Relaxed structures from a DFT study of Pt on La's site in La2O3 (Ia-3)

They can include metastable forms and reference structures, such as a clean host or a free molecule. Learned potentials proposed many of the starting structures, and made any amorphous part.

A periodic cell (La31O48Pt, charge +3, net moment 2 μB), relaxed in HSE06 with forces of up to 0.11 eV/Å left:
80
Lattice="0 0 -11.3787 0 11.3787 0 11.3787 0 0" pbc="T T T"
La 0.051 0.095 -11.362
La 8.568 8.229 -11.361
La 2.889 8.931 -11.33
O 7.253 4.236 -10.193
O 1.601 7.23 -10.187
O 9.916 9.952 -10.201
O 3.438 1.277 -9.879
O 10.214 1.603 -9.915
O 1.132 4.168 -9.935
O 6.784 7.356 -9.912
O 7.124 1.198 -9.811
O 4.214 4.437 -9.793
O 9.906 6.896 -9.764
O 4.477 10.176 -9.669
O 1.763 10.398 -9.551
La 5.713 2.854 -8.835
La 0.038 8.538 -8.829
Pt 3.173 0.001 -8.538
La 8.896 -0.001 -8.537
La 2.512 5.689 -8.536
La 8.211 5.69 -8.535
La 0.039 2.841 -8.245
La 5.714 8.525 -8.238
O 1.764 0.988 -7.526
O 4.477 1.2 -7.404
O 9.906 4.483 -7.308
O 4.214 6.942 -7.279
O 7.123 10.182 -7.261
O 6.785 4.021 -7.16
O 10.214 9.777 -7.157
O 3.428 10.102 -7.197
O 1.131 7.212 -7.138
O 9.916 1.427 -6.873
O 1.6 4.149 -6.884
O 7.251 7.143 -6.878
La 5.784 0.007 -5.663
La 2.89 2.448 -5.744
La 8.569 3.151 -5.711
La 11.367 5.642 -5.688
La 5.681 5.697 -5.688
La 2.752 8.137 -5.663
La 8.554 8.834 -5.689
La 0.051 11.284 -5.71
O 7.268 1.417 -4.59
O 4.104 4.19 -4.57
O 9.818 7.145 -4.514
O 1.616 9.884 -4.472
O 1.214 1.573 -4.338
O 4.259 1.136 -4.184
O 10.198 4.081 -4.239
O 4.512 7.282 -4.228
O 6.858 9.8 -4.222
O 7.149 4.51 -4.135
O 1.469 6.839 -4.124
O 9.963 10.227 -4.13
La 5.685 2.856 -3.197
La 0.008 8.525 -3.14
La 2.543 0 -2.847
La 8.241 0 -2.846
La 3.191 5.69 -2.846
La 8.851 5.69 -2.847
La 0.007 2.853 -2.554
La 5.685 8.522 -2.498
O 9.962 1.151 -1.564
O 1.469 4.539 -1.57
O 7.149 6.869 -1.557
O 6.857 1.58 -1.472
O 4.512 4.097 -1.467
O 10.197 7.298 -1.454
O 4.259 10.243 -1.509
O 1.213 9.806 -1.357
O 1.617 1.496 -1.222
O 9.818 4.234 -1.179
O 4.106 7.189 -1.123
O 7.267 9.962 -1.105
La 8.553 2.544 -0.005
La 2.753 3.242 -0.03
La 5.68 5.68 -0.006
La 11.369 5.738 -0.007
La 5.783 11.374 -0.029

A periodic cell (La31O48Pt, charge +2, net moment 1 μB), relaxed in HSE06:
80
Lattice="0 0 -11.3787 0 11.3787 0 11.3787 0 0" pbc="T T T"
La 2.779 3.192 -11.372
La 8.55 8.228 -11.357
La 0.059 0.093 -11.349
La 2.887 8.946 -11.315
O 7.251 4.237 -10.205
O 1.595 7.224 -10.192
O 9.911 9.953 -10.203
O 3.633 1.325 -9.957
O 10.212 1.603 -9.911
O 1.132 4.151 -9.93
O 6.777 7.352 -9.91
O 7.128 1.193 -9.809
O 4.211 4.477 -9.797
O 9.904 6.895 -9.766
O 4.495 10.135 -9.692
O 1.786 10.393 -9.557
La 5.671 2.833 -8.852
La 0.047 8.551 -8.836
Pt 3.228 0 -8.537
La 2.509 5.688 -8.536
La 8.196 5.691 -8.535
La 8.888 11.377 -8.537
La 0.05 2.827 -8.237
La 5.673 8.547 -8.221
O 1.786 0.988 -7.516
O 4.496 1.242 -7.381
O 9.903 4.483 -7.308
O 4.21 6.904 -7.277
O 7.127 10.187 -7.263
O 6.78 4.026 -7.163
O 10.214 9.777 -7.161
O 1.133 7.229 -7.143
O 3.629 10.055 -7.117
O 9.91 1.426 -6.872
O 1.594 4.156 -6.879
O 7.249 7.141 -6.865
La 2.888 2.432 -5.76
La 8.552 3.151 -5.713
La 5.672 5.694 -5.692
La 11.369 5.652 -5.689
La 2.78 8.187 -5.698
La 8.544 8.84 -5.69
La 0.059 11.289 -5.722
La 5.724 11.357 -5.688
O 7.248 1.416 -4.591
O 4.099 4.19 -4.565
O 9.812 7.147 -4.514
O 1.593 9.887 -4.464
O 1.201 1.571 -4.341
O 4.242 1.137 -4.175
O 10.197 4.086 -4.244
O 4.512 7.289 -4.234
O 6.851 9.79 -4.222
O 7.15 4.51 -4.131
O 1.465 6.846 -4.128
O 9.952 10.227 -4.133
La 5.681 2.851 -3.201
La 0.006 8.525 -3.145
La 2.529 -0.001 -2.849
La 8.217 0.001 -2.848
La 3.178 5.69 -2.846
La 8.852 5.688 -2.846
La 0.002 2.853 -2.548
La 5.677 8.53 -2.493
O 9.952 1.149 -1.56
O 1.465 4.531 -1.569
O 7.149 6.872 -1.565
O 6.849 1.588 -1.472
O 4.509 4.089 -1.461
O 10.194 7.293 -1.45
O 4.241 10.245 -1.517
O 1.199 9.809 -1.353
O 1.595 1.492 -1.231
O 9.814 4.232 -1.177
O 4.101 7.189 -1.127
O 7.249 9.963 -1.105
La 5.726 0.021 -0.004
La 8.543 2.538 -0.006
La 5.676 5.682 -0.005
La 11.372 5.728 -0.008

A periodic cell (La31O48Pt, charge +1), relaxed in HSE06:
80
Lattice="0 0 -11.3787 0 11.3787 0 11.3787 0 0" pbc="T T T"
La 5.676 0.06 -11.367
La 2.795 3.177 -11.363
La 8.541 8.236 -11.352
La 0.087 0.088 -11.326
La 2.884 8.961 -11.295
O 7.253 4.238 -10.214
O 1.596 7.213 -10.201
O 9.906 9.957 -10.203
O 3.697 1.387 -10.074
O 10.219 1.599 -9.904
O 1.125 4.147 -9.924
O 6.779 7.348 -9.907
O 7.136 1.192 -9.812
O 4.21 4.5 -9.794
O 9.902 6.896 -9.769
O 4.537 10.123 -9.689
O 1.786 10.356 -9.595
La 5.653 2.821 -8.873
La 0.069 8.568 -8.846
Pt 3.292 0.001 -8.537
La 8.884 -0.001 -8.535
La 2.503 5.689 -8.537
La 8.192 5.69 -8.536
La 0.069 2.81 -8.226
La 5.651 8.557 -8.201
O 1.787 1.027 -7.481
O 4.538 1.254 -7.383
O 9.902 4.483 -7.303
O 4.209 6.878 -7.278
O 7.135 10.186 -7.261
O 6.78 4.031 -7.165
O 10.22 9.779 -7.169
O 1.125 7.231 -7.149
O 3.686 9.993 -7.003
O 9.906 1.422 -6.87
O 1.596 4.166 -6.871
O 7.252 7.142 -6.858
La 2.885 2.417 -5.778
La 8.542 3.143 -5.721
La 5.671 5.691 -5.692
La 11.369 5.655 -5.686
La 2.794 8.204 -5.71
La 8.546 8.851 -5.688
La 0.086 11.289 -5.746
La 5.678 11.321 -5.704
O 7.238 1.415 -4.588
O 4.102 4.192 -4.566
O 9.803 7.146 -4.516
O 1.577 9.888 -4.448
O 1.193 1.57 -4.343
O 4.229 1.131 -4.174
O 10.186 4.085 -4.246
O 4.518 7.286 -4.227
O 6.849 9.779 -4.22
O 7.15 4.507 -4.129
O 1.443 6.838 -4.107
O 9.945 10.229 -4.137
La 5.676 2.843 -3.21
La -0.001 8.528 -3.146
La 2.519 0.001 -2.847
La 8.206 0 -2.847
La 3.171 5.689 -2.846
La 8.848 5.689 -2.846
La 11.377 2.85 -2.549
La 5.675 8.537 -2.483
O 9.944 1.149 -1.556
O 1.441 4.54 -1.589
O 7.149 6.873 -1.565
O 6.849 1.601 -1.474
O 4.517 4.093 -1.468
O 4.229 10.249 -1.519
O 10.186 7.293 -1.447
O 1.192 9.808 -1.352
O 1.577 1.492 -1.245
O 9.804 4.232 -1.177
O 4.101 7.187 -1.128
O 7.24 9.964 -1.107
La 8.545 2.529 -0.006
La 5.671 5.687 -0.003
La 11.37 5.724 -0.007

A periodic cell (La31O48Pt, net moment 1 μB), relaxed in HSE06 with forces of up to 0.11 eV/Å left:
80
Lattice="0 0 -11.3787 0 11.3787 0 11.3787 0 0" pbc="T T T"
La 2.804 3.177 -11.374
La 5.679 5.714 -11.359
La 2.955 8.921 -11.359
La 8.539 8.202 -11.35
La 5.741 11.277 -11.331
O 4.066 1.299 -10.184
O 7.244 4.208 -10.231
O 1.611 7.271 -10.182
O 4.848 9.451 -10.159
O 9.904 9.922 -10.208
O 10.195 1.627 -9.93
O 1.132 4.152 -9.927
O 6.946 7.178 -9.898
O 7.162 1.156 -9.791
O 4.204 4.491 -9.819
O 1.705 10.842 -9.759
O 9.976 6.884 -9.726
La 5.682 2.84 -8.899
La 0.021 8.539 -8.844
Pt 2.814 0.752 -8.749
La 2.498 5.682 -8.528
La 8.212 5.667 -8.535
La 8.9 11.376 -8.544
La 0.011 2.825 -8.233
La 5.677 8.528 -8.179
O 4.166 1.66 -7.44
O 1.516 0.969 -7.282
O 9.927 4.474 -7.29
O 4.21 6.761 -7.28
O 7.195 10.229 -7.306
O 6.825 4.01 -7.156
O 1.139 7.259 -7.16
O 10.229 9.76 -7.154
O 9.848 1.44 -6.861
O 1.548 4.195 -6.862
O 7.296 7.102 -6.836
O 4.388 9.637 -6.513
La 5.665 11.317 -5.757
La 2.814 2.514 -5.687
La 8.551 3.149 -5.683
La 5.69 5.656 -5.691
La 11.36 5.689 -5.697
La 2.875 8.161 -5.661
La 8.528 8.851 -5.696
La 0.012 11.312 -5.674
O 7.276 1.462 -4.544
O 4.103 4.186 -4.537
O 9.793 7.151 -4.51
O 1.581 9.877 -4.494
O 1.138 1.574 -4.261
O 4.223 1.162 -4.188
O 10.213 4.116 -4.225
O 4.555 7.196 -4.19
O 6.859 9.816 -4.242
O 7.157 4.505 -4.1
O 1.445 6.804 -4.074
O 9.931 10.195 -4.11
La 5.694 2.816 -3.184
La 0.014 8.52 -3.147
La 8.2 0.008 -2.866
La 2.527 11.368 -2.867
La 3.191 5.67 -2.835
La 8.854 5.691 -2.838
La -0.001 2.867 -2.525
La 5.699 8.531 -2.526
O 9.93 1.201 -1.603
O 7.146 6.856 -1.568
O 4.253 10.242 -1.625
O 6.848 1.555 -1.469
O 1.471 4.532 -1.542
O 4.517 4.08 -1.448
O 10.202 7.282 -1.437
O 1.178 9.822 -1.421
O 1.608 1.501 -1.235
O 4.082 7.172 -1.169
O 7.328 9.902 -1.178
O 9.806 4.257 -1.149
La 0.042 0.084 -0.02
La 8.516 2.517 -0.022
La 0.013 5.725 -0.003

A periodic cell (La31O48Pt, charge -1), relaxed in HSE06:
80
Lattice="0 0 -11.3787 0 11.3787 0 11.3787 0 0" pbc="T T T"
La 0.022 5.681 -11.375
La 11.368 11.347 -11.361
La 5.723 11.363 -11.36
La 2.849 3.114 -11.324
La 2.784 8.922 -11.319
O 7.276 4.231 -10.218
O 1.596 7.102 -10.214
O 9.696 9.902 -10.219
O 4.192 1.374 -10.101
O 1.231 10.023 -9.99
O 10.222 1.579 -9.929
O 1.191 4.096 -9.925
O 6.831 7.28 -9.928
O 4.477 9.818 -9.874
O 7.218 1.188 -9.828
O 4.243 4.49 -9.786
O 9.894 6.813 -9.815
La 5.727 2.827 -8.866
La 11.361 8.527 -8.872
La 8.863 -0.001 -8.531
La 2.524 5.688 -8.533
La 8.194 5.687 -8.534
Pt 4.26 11.376 -8.532
La 11.358 2.849 -8.197
La 5.724 8.549 -8.198
O 4.243 6.884 -7.281
O 4.476 1.558 -7.192
O 9.894 4.565 -7.248
O 7.217 10.186 -7.238
O 1.23 1.355 -7.076
O 6.83 4.097 -7.137
O 1.189 7.28 -7.143
O 10.221 9.794 -7.138
O 4.192 10.001 -6.963
O 1.595 4.272 -6.854
O 9.699 1.474 -6.845
O 7.277 7.145 -6.849
La 5.724 0.013 -5.707
La 11.368 0.025 -5.705
La 2.784 2.456 -5.745
La 8.536 3.196 -5.677
La 0.026 5.696 -5.689
La 5.673 5.699 -5.682
La 2.848 8.259 -5.743
La 8.546 8.87 -5.676
O 1.601 9.924 -4.554
O 7.268 1.477 -4.522
O 4.109 4.235 -4.523
O 9.808 7.14 -4.527
O 1.168 1.57 -4.16
O 10.237 4.106 -4.215
O 4.518 7.303 -4.247
O 6.823 9.804 -4.229
O 4.24 1.141 -4.139
O 7.143 4.54 -4.093
O 1.491 6.869 -4.128
O 9.889 10.196 -4.075
La 5.663 2.837 -3.189
La 0.016 8.543 -3.193
La 2.515 0 -2.844
La 3.171 5.686 -2.843
La 8.882 5.688 -2.843
La 8.188 11.376 -2.844
La 0.017 2.833 -2.496
La 5.663 8.538 -2.499
O 9.889 1.179 -1.613
O 1.49 4.508 -1.558
O 7.142 6.837 -1.595
O 6.824 1.572 -1.458
O 10.238 7.269 -1.474
O 1.169 9.805 -1.529
O 4.239 10.234 -1.55
O 4.519 4.073 -1.44
O 9.809 4.234 -1.161
O 4.108 7.141 -1.164
O 7.268 9.897 -1.165
O 1.599 1.451 -1.132
La 8.547 2.507 -0.009
La 5.674 5.678 -0.005
La 8.538 8.177 -0.012

A periodic cell (La31O48Pt, charge -2, net moment 1 μB), relaxed in HSE06 with forces of up to 0.13 eV/Å left:
80
Lattice="0 0 -11.3787 0 11.3787 0 11.3787 0 0" pbc="T T T"
La 5.693 5.698 -11.36
La 5.676 11.338 -11.331
O 4.374 1.671 -10.559
O 7.27 4.215 -10.24
O 1.588 7.128 -10.234
O 9.822 9.911 -10.227
O 4.758 9.489 -10.149
O 10.185 1.636 -9.946
O 1.142 4.116 -9.92
O 6.923 7.215 -9.913
O 1.463 10.081 -9.928
O 7.195 1.117 -9.782
O 4.215 4.557 -9.794
O 9.947 6.833 -9.802
La 5.654 2.776 -8.893
La 11.369 8.485 -8.846
La 2.517 5.685 -8.542
La 8.187 5.683 -8.542
Pt 1.669 11.374 -8.542
La 8.903 11.374 -8.54
La 11.367 2.882 -8.234
La 5.651 8.591 -8.19
O 9.948 4.536 -7.28
O 4.216 6.808 -7.287
O 7.195 10.249 -7.302
O 1.463 1.287 -7.154
O 6.92 4.154 -7.17
O 1.141 7.25 -7.161
O 10.183 9.731 -7.136
O 9.822 1.457 -6.853
O 4.757 1.88 -6.934
O 1.591 4.241 -6.85
O 7.272 7.155 -6.846
O 4.375 9.697 -6.522
La 5.678 0.033 -5.754
La 2.925 2.529 -5.686
La 8.53 3.175 -5.708
La 0.018 5.684 -5.682
La 5.698 5.672 -5.719
La 2.882 8.207 -5.695
La 8.508 8.861 -5.694
La 0.002 11.328 -5.674
O 7.327 1.486 -4.505
O 4.118 4.235 -4.515
O 9.794 7.144 -4.527
O 1.576 9.901 -4.523
O 1.147 1.553 -4.215
O 10.22 4.099 -4.238
O 4.555 7.23 -4.217
O 6.895 9.802 -4.21
O 4.232 1.173 -4.061
O 7.167 4.53 -4.115
O 1.458 6.841 -4.088
O 9.943 10.211 -4.111
La 5.712 2.83 -3.169
La 0.009 8.527 -3.174
La 3.201 5.682 -2.852
La 8.874 5.686 -2.854
La 2.519 11.375 -2.852
La 8.203 11.373 -2.851
La 0.012 2.843 -2.529
La 5.717 8.535 -2.536
O 9.942 1.159 -1.595
O 1.458 4.529 -1.613
O 7.167 6.835 -1.585
O 4.232 10.192 -1.644
O 6.896 1.569 -1.494
O 4.558 4.139 -1.486
O 10.221 7.266 -1.466
O 1.149 9.813 -1.489
O 1.575 1.466 -1.179
O 9.791 4.224 -1.179
O 4.117 7.133 -1.191
O 7.326 9.883 -1.198
La 0 0.038 -0.033
La 8.509 2.506 -0.006
La 2.882 3.16 -0.011
La 0.015 5.681 -0.019
La 8.532 8.194 0.001
La 2.926 8.838 -0.016

A periodic cell (La31O48Pt, charge -3), relaxed in HSE06:
80
Lattice="0 0 -11.3787 0 11.3787 0 11.3787 0 0" pbc="T T T"
La 5.695 5.701 -11.359
La 8.541 8.19 -11.375
La 0.032 0.033 -11.345
La 5.683 11.333 -11.33
O 4.389 1.676 -10.567
O 7.271 4.218 -10.235
O 1.603 7.101 -10.247
O 4.783 9.475 -10.156
O 9.787 9.91 -10.246
O 10.139 1.675 -9.953
O 1.446 10.019 -9.994
O 1.155 4.107 -9.919
O 6.927 7.211 -9.91
O 7.191 1.111 -9.779
O 4.221 4.559 -9.79
O 9.948 6.83 -9.812
La 5.66 2.773 -8.896
La 0.012 8.535 -8.853
La 2.513 5.685 -8.542
La 8.2 5.684 -8.54
Pt 1.421 11.374 -8.542
La 8.93 11.373 -8.541
La 0.011 2.833 -8.229
La 5.661 8.595 -8.187
O 9.949 4.538 -7.27
O 4.223 6.808 -7.292
O 7.193 10.257 -7.303
O 6.926 4.155 -7.172
O 1.154 7.261 -7.164
O 1.447 1.35 -7.09
O 10.14 9.694 -7.129
O 4.783 1.891 -6.927
O 9.787 1.459 -6.836
O 1.605 4.267 -6.839
O 7.272 7.151 -6.847
O 4.39 9.689 -6.513
La 5.682 0.034 -5.754
La 2.91 2.519 -5.696
La 8.54 3.179 -5.706
La 0.022 5.687 -5.694
La 5.697 5.667 -5.723
La 2.884 8.208 -5.698
La 8.506 8.861 -5.688
La 0.032 11.336 -5.738
O 7.327 1.489 -4.499
O 4.131 4.244 -4.506
O 9.793 7.139 -4.527
O 1.586 9.898 -4.536
O 1.151 1.55 -4.19
O 10.229 4.102 -4.232
O 4.564 7.231 -4.221
O 6.889 9.811 -4.204
O 4.237 1.17 -4.06
O 7.17 4.534 -4.113
O 1.464 6.842 -4.09
O 9.941 10.204 -4.115
La 5.712 2.829 -3.172
La 0.011 8.541 -3.182
La 3.207 5.684 -2.852
La 8.884 5.684 -2.852
La 2.51 11.373 -2.852
La 8.22 11.374 -2.851
La 0.014 2.828 -2.522
La 5.714 8.538 -2.532
O 9.941 1.166 -1.59
O 1.465 4.528 -1.612
O 7.17 6.833 -1.588
O 4.236 10.197 -1.644
O 6.888 1.557 -1.5
O 4.563 4.137 -1.483
O 10.228 7.265 -1.471
O 1.149 9.818 -1.515
O 1.587 1.469 -1.168
O 9.792 4.228 -1.177
O 4.129 7.125 -1.198
O 7.328 9.878 -1.205
La 8.504 2.506 -0.014
La 2.886 3.157 -0.006
La 0.019 5.679 -0.009
La 2.909 8.851 -0.007

A periodic cell (La31O48Pt, charge +5), relaxed in HSE06:
80
Lattice="0 0 -11.3787 0 11.3787 0 11.3787 0 0" pbc="T T T"
La 8.553 8.223 -11.371
La 2.879 8.893 -11.377
O 7.241 4.24 -10.192
O 1.585 7.269 -10.173
O 9.923 9.94 -10.19
O 3.609 1.246 -9.853
O 10.205 1.598 -9.937
O 1.133 4.182 -9.942
O 6.782 7.352 -9.906
O 7.117 1.201 -9.818
O 4.216 4.437 -9.802
O 9.9 6.89 -9.755
O 4.434 10.217 -9.615
O 1.829 10.485 -9.48
La 5.74 2.889 -8.86
La 11.352 8.483 -8.804
Pt 3.215 0.002 -8.538
La 8.891 0 -8.535
La 2.513 5.69 -8.534
La 8.209 5.688 -8.536
La 11.349 2.894 -8.27
La 5.737 8.489 -8.211
O 1.823 0.894 -7.599
O 4.437 1.171 -7.452
O 9.9 4.489 -7.318
O 4.213 6.944 -7.268
O 7.115 10.178 -7.259
O 6.784 4.032 -7.164
O 3.607 10.152 -7.208
O 1.132 7.197 -7.131
O 10.203 9.779 -7.14
O 9.924 1.438 -6.881
O 1.583 4.106 -6.902
O 7.244 7.141 -6.884
La 2.88 2.482 -5.697
La 8.553 3.154 -5.702
La 11.364 5.638 -5.676
La 5.679 5.687 -5.682
La 2.753 8.134 -5.657
La 8.549 8.818 -5.684
La 11.364 11.289 -5.66
La 5.804 11.369 -5.632
O 7.271 1.412 -4.578
O 4.08 4.17 -4.576
O 9.823 7.139 -4.519
O 1.617 9.898 -4.497
O 1.222 1.588 -4.333
O 4.26 1.144 -4.194
O 10.189 4.08 -4.238
O 4.502 7.272 -4.226
O 6.856 9.808 -4.226
O 7.132 4.505 -4.128
O 1.478 6.846 -4.136
O 9.96 10.224 -4.123
La 5.684 2.856 -3.182
La 0.002 8.512 -3.138
La 3.186 5.688 -2.85
La 2.551 -0.001 -2.847
La 8.842 5.689 -2.847
La 8.246 11.375 -2.847
La 0.003 2.866 -2.559
La 5.685 8.521 -2.512
O 9.959 1.156 -1.574
O 1.479 4.535 -1.558
O 7.133 6.872 -1.558
O 6.85 1.569 -1.467
O 4.503 4.11 -1.469
O 10.191 7.301 -1.457
O 4.261 10.232 -1.495
O 1.225 9.789 -1.362
O 1.614 1.483 -1.196
O 9.822 4.24 -1.176
O 4.079 7.201 -1.121
O 7.27 9.966 -1.114
La 5.806 0.011 -0.062
La 11.363 0.087 -0.036
La 8.553 2.56 -0.012
La 2.753 3.248 -0.039
La 5.674 5.69 -0.01
La 11.362 5.739 -0.017

A periodic cell (La31O48Pt, charge +5, net moment 4 μB), relaxed in HSE06 with forces of up to 0.20 eV/Å left:
80
Lattice="0 0 -11.3787 0 11.3787 0 11.3787 0 0" pbc="T T T"
La 8.559 8.23 -11.371
O 7.249 4.245 -10.196
O 1.591 7.285 -10.171
O 9.927 9.942 -10.186
O 3.485 1.248 -9.923
O 10.201 1.6 -9.943
O 1.123 4.207 -9.946
O 6.784 7.35 -9.907
O 7.114 1.201 -9.824
O 4.219 4.434 -9.804
O 9.894 6.879 -9.768
O 4.475 10.234 -9.594
O 1.764 10.475 -9.332
La 5.771 2.912 -8.874
La 11.341 8.47 -8.788
Pt 3.314 0.007 -8.528
La 8.892 -0.001 -8.537
La 2.508 5.689 -8.536
La 8.223 5.69 -8.536
La 11.347 2.904 -8.286
La 5.771 8.468 -8.2
O 1.764 0.908 -7.725
O 4.484 1.151 -7.471
O 9.896 4.496 -7.306
O 4.218 6.946 -7.271
O 6.788 4.029 -7.168
O 7.114 10.178 -7.249
O 1.123 7.174 -7.128
O 10.2 9.778 -7.132
O 3.489 10.141 -7.136
O 9.927 1.436 -6.889
O 1.59 4.096 -6.9
O 7.248 7.135 -6.877
La 2.879 2.505 -5.674
La 8.56 3.146 -5.702
La 11.361 5.63 -5.667
La 5.679 5.689 -5.68
La 8.557 8.819 -5.68
La 11.37 11.282 -5.664
La 2.741 8.107 -5.648
La 5.828 11.357 -5.608
O 7.282 1.409 -4.57
O 4.062 4.166 -4.581
O 9.817 7.136 -4.515
O 1.623 9.898 -4.498
O 1.23 1.596 -4.339
O 4.266 1.147 -4.193
O 10.184 4.071 -4.234
O 4.511 7.261 -4.221
O 6.866 9.799 -4.213
O 7.132 4.505 -4.137
O 1.466 6.831 -4.117
O 9.967 10.222 -4.124
La 5.693 2.863 -3.181
La 0.004 8.504 -3.144
La 2.552 0.001 -2.848
La 8.267 -0.001 -2.847
La 3.181 5.689 -2.849
La 8.84 5.689 -2.847
La 0.004 2.874 -2.553
La 5.692 8.516 -2.514
O 9.966 1.155 -1.572
O 1.465 4.547 -1.579
O 7.131 6.875 -1.558
O 6.862 1.577 -1.48
O 4.51 4.117 -1.475
O 10.183 7.308 -1.461
O 4.266 10.231 -1.499
O 1.23 9.782 -1.356
O 1.622 1.482 -1.196
O 9.818 4.241 -1.179
O 4.061 7.212 -1.115
O 7.282 9.969 -1.123
La 5.828 0.02 -0.084
La 11.366 0.097 -0.034
La 8.555 2.56 -0.016
La 2.74 3.272 -0.046
La 5.681 5.688 -0.016
La 11.36 5.749 -0.03
La 2.879 8.87 -0.026

A periodic cell (La31O48Pt, charge +5, net moment 2 μB), relaxed in HSE06 with forces of up to 0.11 eV/Å left:
80
Lattice="0 0 -11.3787 0 11.3787 0 11.3787 0 0" pbc="T T T"
La 0.031 0.101 -11.375
La 5.675 5.697 -11.375
La 8.565 8.229 -11.365
La 2.899 8.933 -11.329
O 7.253 4.238 -10.182
O 1.605 7.256 -10.188
O 9.926 9.948 -10.209
O 3.424 1.268 -9.873
O 10.213 1.599 -9.931
O 1.139 4.183 -9.939
O 6.786 7.365 -9.896
O 7.115 1.204 -9.816
O 4.224 4.438 -9.8
O 9.914 6.901 -9.771
O 4.431 10.24 -9.611
O 1.766 10.444 -9.505
La 5.748 2.897 -8.855
La 0.014 8.519 -8.815
La 8.905 0.018 -8.558
La 2.533 5.698 -8.56
La 8.244 5.693 -8.536
Pt 3.178 11.375 -8.538
La 0.027 2.832 -8.276
La 5.72 8.494 -8.22
O 1.76 0.933 -7.558
O 4.418 1.129 -7.469
O 9.944 4.485 -7.303
O 4.224 6.943 -7.278
O 7.108 10.195 -7.264
O 6.807 4.027 -7.157
O 10.195 9.794 -7.166
O 3.419 10.098 -7.204
O 1.138 7.186 -7.134
O 9.931 1.428 -6.87
O 1.61 4.131 -6.89
O 7.266 7.158 -6.874
La 8.479 8.92 -5.761
La 2.883 2.441 -5.732
La 8.581 3.165 -5.699
La 0.109 5.552 -5.726
La 5.677 5.691 -5.678
La 2.754 8.136 -5.655
La 0.035 11.265 -5.695
La 5.792 0.02 -5.63
O 7.283 1.414 -4.582
O 4.082 4.172 -4.585
O 9.734 7.099 -4.567
O 1.629 9.895 -4.447
O 1.208 1.592 -4.35
O 4.259 1.147 -4.198
O 10.188 4.157 -4.227
O 4.505 7.272 -4.222
O 6.831 9.828 -4.242
O 7.14 4.507 -4.114
O 1.447 6.854 -4.118
O 9.967 10.107 -4.126
La 5.683 2.863 -3.184
La 0.095 8.554 -3.058
La 2.571 0.022 -2.844
La 3.19 5.688 -2.844
La 8.261 11.368 -2.847
La 8.805 5.62 -2.736
La 0.015 2.862 -2.561
La 5.676 8.521 -2.504
O 9.972 1.145 -1.581
O 1.469 4.536 -1.569
O 6.863 1.564 -1.478
O 4.51 4.116 -1.468
O 7.131 6.867 -1.546
O 10.183 7.285 -1.491
O 4.262 10.246 -1.494
O 1.222 9.78 -1.364
O 1.609 1.494 -1.228
O 9.809 4.223 -1.151
O 4.082 7.218 -1.106
O 7.273 9.964 -1.123
La 5.811 0.009 -0.066
La 8.551 2.539 -0.005
La 2.752 3.242 -0.039
La 0.002 5.744 -0.005

A periodic cell (La31O48Pt, charge +5), relaxed in DD-RSH-CAM:
80
Lattice="0 0 -11.3787 0 11.3787 0 11.3787 0 0" pbc="T T T"
O 7.244 4.251 -10.206
O 1.565 7.292 -10.16
O 9.945 9.941 -10.178
O 3.868 1.179 -9.861
O 10.184 1.617 -9.945
O 1.131 4.188 -9.944
O 6.788 7.348 -9.909
O 7.118 1.194 -9.823
O 4.212 4.45 -9.82
O 9.889 6.883 -9.752
O 4.3 10.102 -9.589
O 1.895 10.77 -9.586
La 5.766 2.932 -8.903
La 11.31 8.454 -8.801
Pt 3.332 -0.001 -8.537
La 8.901 0 -8.537
La 2.503 5.689 -8.535
La 8.203 5.69 -8.539
La 11.31 2.925 -8.273
La 5.765 8.448 -8.168
O 1.895 0.605 -7.492
O 4.301 1.277 -7.482
O 9.889 4.497 -7.321
O 4.212 6.93 -7.254
O 7.12 10.184 -7.25
O 6.79 4.033 -7.163
O 3.868 10.201 -7.209
O 1.13 7.192 -7.129
O 10.183 9.762 -7.129
O 9.947 1.438 -6.895
O 1.564 4.084 -6.912
O 7.245 7.129 -6.867
La 2.84 2.49 -5.655
La 8.546 3.153 -5.694
La 11.358 5.64 -5.673
La 5.666 5.673 -5.672
La 8.546 8.822 -5.668
La 11.372 11.26 -5.655
La 2.74 8.12 -5.645
La 5.811 11.358 -5.619
O 7.271 1.415 -4.567
O 4.064 4.164 -4.562
O 9.819 7.133 -4.515
O 1.606 9.883 -4.483
O 1.201 1.577 -4.321
O 4.257 1.15 -4.202
O 10.181 4.089 -4.243
O 4.494 7.263 -4.222
O 6.829 9.832 -4.232
O 7.128 4.494 -4.131
O 1.475 6.841 -4.144
O 9.946 10.21 -4.122
La 5.673 2.858 -3.187
La 11.37 8.505 -3.142
La 2.54 0.002 -2.847
La 8.245 0 -2.846
La 3.184 5.688 -2.847
La 8.835 5.69 -2.845
La 11.373 2.876 -2.551
La 5.673 8.522 -2.506
O 9.946 1.171 -1.573
O 7.127 6.887 -1.563
O 6.829 1.547 -1.463
O 4.494 4.116 -1.471
O 1.475 4.54 -1.547
O 10.182 7.29 -1.453
O 4.256 10.23 -1.492
O 1.201 9.8 -1.375
O 1.605 1.496 -1.21
O 9.82 4.244 -1.178
O 4.063 7.214 -1.132
O 7.271 9.964 -1.125
La 5.811 0.022 -0.077
La 11.37 0.116 -0.039
La 8.544 2.558 -0.025
La 2.741 3.256 -0.049
La 5.668 5.707 -0.024
La 11.355 5.741 -0.02
La 8.547 8.224 -0.001
La 2.839 8.891 -0.038
